First-principles data

When SrAu2P [No. 119] is calculated with PET-OMat-S (machine-learned potential), the shear modulus (Hill average) is 24.73 GPa, the Young's modulus (Hill average) is 66.19 GPa, the elastic constant C11 is 136.2 GPa, the elastic constant C12 is 32.79 GPa, the elastic constant C13 is 41.48 GPa and the elastic constant C33 is 111.4 GPa.
We ran PBEsol on Cu4SnSb10 [No. 160] and found that its elastic constant C44 is 12.74 GPa, its Poisson's ratio (Hill average) is 0.292, its longitudinal speed of sound in a polycrystal is 3.084 km/s, its transverse speed of sound in a polycrystal is 1.672 km/s and its elastic Debye temperature is 176.5 K.
When Li2Ca2BrCl5 [No. 1] is calculated with r2SCAN (remark: doubtful), the hole mass (harmonic mean over directions) is 2.028 m_e.
When CrSe2 [No. 205] is calculated with HSE06, the calculated band gap is 0.0 eV. Experiment gives CrSe2 (1H (trigonal prismatic) monolayer, P63/mmc) a band gap of 0.75 eV (monolayer, film, nanostructure, scanning tunneling spectroscopy).
When Fr6O2IBr [No. 187] is calculated with r2SCAN, the mean electronic relative permittivity is 3.435 and the long-wavelength refractive index (mean over directions) is 1.853.
We ran r2SCAN-L on MgLuNO [No. 51] and found that its volume is 14 Å³ per atom.
We ran HSE06 on Fe2AlB2 MAB phase and found that its lowest optical phonon at the zone centre (negative if imaginary) is 228.5 cm⁻¹.
We ran PBEsol on Ba2AgAs [No. 166] and found that its elastic constant C33 is 25.22 GPa, its elastic constant C44 is 16.50 GPa, its Poisson's ratio (Hill average) is 0.280, its longitudinal speed of sound in a polycrystal is 2.770 km/s, its transverse speed of sound in a polycrystal is 1.531 km/s and its elastic Debye temperature is 151.2 K.
When B1 ZnO (+1% uniaxial deformation along [001], cell otherwise fixed) is calculated with r2SCAN50, the calculated band gap is 6.5 eV. In the lab, unstrained ZnO (phase not stated) shows a band gap of 3.25 eV (nominal ZnOx contact layer).
We ran r2SCAN on CdMgSe2 [No. 26] and found that its volume is 28 Å³ per atom.
We ran PBEsol on Heusler Co2MnGa (uniaxial strain ε = +1.5% along [111]) and found that its net moment is 1.0 μB per atom. In experiments on unstrained Co2MnGa (L2_1 full Heusler, Fm-3m), the saturation moment per atom is 0.975 μB (single crystal, 50 K, vibrating sample magnetometry).
When Sc3Co2Zn [No. 123] is calculated with HISS, the density of states within about 0.4 eV of the Fermi level is 0.415 states/eV per atom, the spin polarisation near the Fermi level is 30.69 % and the largest spin moment on one atom is 1.639 μB.
We ran PBEsol on Ba2AlVO6 [No. 225] and found that its lowest optical phonon at the zone centre (negative if imaginary) is 143.8 cm⁻¹, its mean electronic relative permittivity is 6.313, its long-wavelength refractive index (mean over directions) is 2.513 and its birefringence (extraordinary less ordinary index) is 0.000.
We ran PBEsol+U+SOC on GdHBr2 [No. 194] (lattice fixed to that of ErHBr2) and found that its calculated band gap is 3.0 eV.
We ran optB86b-vdW on In3Al2AsN2P2 [No. 8] (remark: doubtful: it includes the strain energy of another functional's geometry) and found that its energy of formation is -0.3 eV per atom.
We ran LDA on SrPdAlSi2 [I-4m2] and found that its volume is 18 Å³ per atom.